| compound | symmetry | case | method | remark | atomic volume [Å³ per atom] | observed |
|---|---|---|---|---|---|---|
| Sn2CGe | Pmm2 | - | r2SCAN+rVV10 | doubtful: it relaxed to a cell whose proportions differ from the given one's by over 8% | 21.1 | - |
| CoPt2NiAl4 | Pm | - | r2SCAN meta-GGA | - | 13.2 | - |
| trigonal PdMoTe<sub>4</sub> | P-3m1, no. 164 | pressure: 0.5 GPa | rev-vdW-DF2 | - | 25.1 | - |
| monoclinic ScCu<sub>2</sub>InO<sub>4</sub> | P2/m, no. 10 | ε<sub>biax</sub> = +0.5% in the (001) plane | DFT (PBE) | - | 13.8 | - |
| trigonal Sr<sub>5</sub>V<sub>3</sub>Mn<sub>2</sub>O<sub>15</sub> | P-3m1, no. 164 | - | PBE+U | - | 12.6 | - |
| ordered Ba0.5Sr0.5HfO3 | No. 121 | - | DFT (PBE) | - | 14.4 | - |
| orthorhombic V<sub>3</sub>GaSn | Pnma, no. 62 | - | DFT (PBE) | - | 17.0 | - |
| cubic PbSnHfTiO<sub>6</sub> | F-43m, no. 216 | pressure: 3 GPa | PET-MAD-S 1.6 (machine-learned potential) | - | 12.8 | - |
| monoclinic Pt<sub>3</sub>PdGeSi<sub>3</sub> | Pm, no. 6 | ε<sub>biax</sub> = -1.5% in the (010) plane | DFT (PBE) | - | 15.5 | - |
| cristobalite-like BPO<sub>4</sub> | - | - | r2SCAN meta-GGA | - | 10.5 | volume = 10.38 Å³/atom (diffraction) |
| fcc Pt | - | ε<sub>biax</sub> = -1.5% in the (001) plane | PET-OMAD-S (machine-learned potential) | - | 14.9 | unstrained Pt (Fm-3m): volume = 15.09 Å³/atom (diffraction) |
| rhombohedral CdHgSTe | R3m, no. 160 | - | DFT (PBEsol) | - | 29.7 | - |
| hexagonal Cd<sub>2</sub>STe | P6<sub>3</sub>mc, no. 186 | - | DFT (PBEsol) | - | 29.3 | - |
| trigonal CdHgSSe | P3m1, no. 156 | ε<sub>biax</sub> = -1% in the (0001) plane | Stillinger-Weber (force field) | - | 26.0 | - |
| orthorhombic NbWMo<sub>2</sub>Se<sub>8</sub> | Pmm2, no. 25 | ε<sub>biax</sub> = -0.8% in the (010) plane | GFN1-xTB (tight binding) | - | 18.7 | - |
| ε-FeSi | P2<sub>1</sub>3, no. 198 | ε<sub>biax</sub> = +1% in the (111) plane | DFT (PBE) | - | 11.1 | - |
| ZrTaSi2 | Pmm2 | - | PET-OMAD-S (machine-learned potential) | doubtful: it relaxed to a cell whose proportions differ from the given one's by over 8% | 16.8 | - |
| tetragonal CdInTeSe | P4/mmm, no. 123 | +4.5% uniaxial deformation along [110] | PBE+D4 | - | 27.0 | - |
| orthorhombic CdAgCu | Imma, no. 74 | ε<sub>biax</sub> = -1% in the (010) plane | MACE-MPA-0 (machine-learned potential) | - | 17.4 | - |
| TiSiO4 | Imm2 | at 7.5 GPa | r2SCAN meta-GGA | - | 16.1 | - |
| orthorhombic LaSc<sub>2</sub>F<sub>9</sub> | Cmmm, no. 65 | - | PET-MAD-S 1.6 (machine-learned potential) | - | 19.4 | - |
| Co2RuPtSi8 | No. 25 | - | DFT (PBE) | - | 14.2 | - |
| hexagonal Ga<sub>2</sub>SeS | P-6m2, no. 187 | ε<sub>biax</sub> = -2.4% in the (0001) plane | rev-vdW-DF2 | - | 22.6 | - |
| tetragonal Pt<sub>6</sub>GaPb | P4/mmm, no. 123 | - | PET-OMat-S (machine-learned potential) | - | 16.5 | - |